formula, space group, case, theory, remark, result, lab value
Zr8Cu2AsP, "P4/m, No. 83", 20 GPa, SevenNet-l3i5 (machine-learned potential), -, atomic volume 17 A^3/atom, -
LaLiCdAs2, P3m1, -, mTASK, -, hole effective mass m_h* harmonically averaged over directions 0.281 m_e, -
Au5PbGe, "P4/mmm, No. 123", -, DFT (r2SCAN), -, electronic density of states near the Fermi level (within about 0.2 eV) 0.317 states/eV per atom; C11 110.0 GPa; C12 91.29 GPa; C13 90.11 GPa; C33 126.9 GPa; C44 -1.92 GPa, -
hafnium digermanide, "Cmcm, No. 63", +1% uniaxial deformation along [001], DFT (PBEsol), -, atomic volume 17 A^3/atom, unstrained HfGe2 (Cmcm): volume = 18.03 Å³/atom (diffraction)
InZnVF6, P312, no spin, DFT (LDA), -, energy difference E − E_FM (reference initialized as FM) 850.5 meV per V atom, -
BaV3O8, C2/m, +2% biaxial strain in the (001) plane, DFT (r2SCAN), -, a 8.913 Å; b-axis lattice constant 5.632 Å; c-axis length 7.409 Å; theoretical density 3.737 g/cm³; average nearest-neighbour interatomic distance 1.810 Å; smallest first-neighbour distance of vanadium 1.660 Å, -
Nb3Fe2Ni, I4/mmm, on the lattice of Hf3Fe2Ni, DFT (r2SCAN), doubtful, electronic density of states near the Fermi level (within about 0.4 eV) 0.959 states/eV per atom; spin polarization near the Fermi level 22.99 %; maximum atom-resolved spin moment 2.270 μB, -
MnRu5Ga4, "P4/mmm, No. 123", -, MACE-MPA-0 (machine-learned potential), -, C44 102.0 GPa; Poisson's ratio (Voigt–Reuss–Hill average) 0.294; v_L (polycrystal) 5.812 km/s; shear sound speed (polycrystalline) 3.138 km/s; Debye temperature from elastic constants 434.5 K, -